Computed values

GaAs, (001) in-plane biaxial strain of -3% / PBEsol / calculated smallest direct gap: 0.542 eV; vs expt.: unstrained GaAs (zincblende, F-43m): band gap = 1.4 eV
ordered In0.75Ga0.25P [Amm2], +1.5% biaxial strain parallel to (001), zero out-of-plane strain / HSE06@PBE / calculated smallest direct gap: 1.167 eV; vs expt.: In0.75Ga0.25P (P63mc): band gap = 1.6 eV (nanostructure, 10 K, photoluminescence assigned to band-to-band emission)
Cs2Li2SiO4 [P-1], -3.6% biaxial strain in the (100) plane / HSE06@PBE / calculated smallest direct gap: 5.907 eV
Cu2ZnGeSe4 [I-4], -4.5% biaxial strain parallel to (100), zero out-of-plane strain / LDA / calculated smallest direct gap: 0.235 eV; vs expt.: unstrained Cu2ZnGeSe4 (I-4): band gap = 1.38 eV (powder, diffuse reflectance)
HfGe3O8 [Cmmm], -2.4% biaxial strain in the (001) plane / HSE06@PBE / calculated smallest direct gap: 4.031 eV
AlB3N4 [Imm2], at p = 3 GPa / GFN1-xTB (tight binding) / calculated smallest direct gap: 1.275 eV
lithium niobite (LiNbO2) / PBE / calculated smallest direct gap: 1.678 eV
LaSc2S4I [P4/mmm], [100] axis strained uniaxially by -1% / LDA / calculated smallest direct gap: 0.421 eV
Sc2InGaO6 [P-6m2] / PBEsol0 / calculated smallest direct gap: 4.877 eV
CdPbO2, sheet, +2% biaxial strain in its plane / rev-vdW-DF2 / calculated smallest direct gap: 2.617 eV
rutile MnF2 / r2SCANh / calculated smallest direct gap: 4.356 eV / maximum local spin moment: 4.633 Bohr magnetons; vs expt.: band gap = 9.0 eV (rutile), ordered moment = 5 μB (rutile, for Mn)
ordered Sn0.375Si0.125Ge0.5 [P-43m], (001) in-plane biaxial strain of -1.2% / LAK / calculated smallest direct gap: 0.542 eV
K2Zn3P2Cl2 [Ima2] / PBE0@PBE / calculated smallest direct gap: 3.729 eV
RbAgO [I4/mmm], (001) in-plane biaxial strain of -1.5% / HSE06@PBE / calculated smallest direct gap: 3.038 eV
MgZn3O4 [Pm], +3% shear strain between [100] and [001] / LDA / calculated smallest direct gap: 1.209 eV; vs expt.: Mg0.25Zn0.75O (alloy, wurtzite, P63mc): band gap = 3.8 eV (film, 300 K, optical absorption)
CuAu-ordered GaAlAs2 [P-4m2] / LDA / calculated smallest direct gap: 1.051 eV
Ga2BP3 [Imm2], at p = 5 GPa / PBE0@PBE / calculated smallest direct gap: 2.553 eV
GeNBr, 2D sheet, keeping the TiNBr lattice / HSE06 / calculated smallest direct gap: 2.446 eV
Sb2SeTe2, sheet / PBE / calculated smallest direct gap: 0.883 eV
MoSSe, 2D sheet / HSE06@PBE / calculated smallest direct gap: 2.260 eV
ordered ZnS0.5Se0.5 [P3m1] / PBEsol / calculated smallest direct gap: 1.347 eV
Ge2Si [C2/m], (001) in-plane biaxial strain of -0.5% / GFN1-xTB (tight binding) / calculated smallest direct gap: 0.767 eV
rutile MgF2 [P42/mnm] / HSE06 / calculated smallest direct gap: 9.518 eV; vs expt.: band gap = 12.2 eV
CaCl2-type CaBr2 [Pnnm] / PBE0 / calculated smallest direct gap: 6.740 eV
alpha-Ga2O3, (0001) in-plane biaxial strain of -2.4% / optB88-vdW / calculated smallest direct gap: 3.399 eV; vs expt.: unstrained Ga2O3 (α (corundum), R-3c): smallest direct gap = 5.3 eV
YInAl2O6 [R32], (0001) in-plane biaxial strain of -2% / PBE / calculated smallest direct gap: 2.534 eV
K4AgAuBi2 [C2/m] / HSE06@PBE / calculated smallest direct gap: 1.666 eV
β-SiBr4 / LDA / calculated smallest direct gap: 3.903 eV
LaYSc2O6 [I-42m], +1.5% biaxial strain in the (110) plane / PBEsol / calculated smallest direct gap: 3.035 eV
cubic perovskite CsCaF3 [Pm-3m] / GW (G0W0@PBE) / calculated smallest direct gap: 10.52 eV
spinel CoGa2O4 / TASK (remark: doubtful: the result may have an error that comes from the set-up or the analysis) / calculated smallest direct gap: 1.787 eV
NaCl-type BaS / PBEsol0 / calculated smallest direct gap: 4.080 eV; vs expt.: smallest direct gap = 3.94 eV (NaCl type, single crystal, 2 K, direct gap at X point)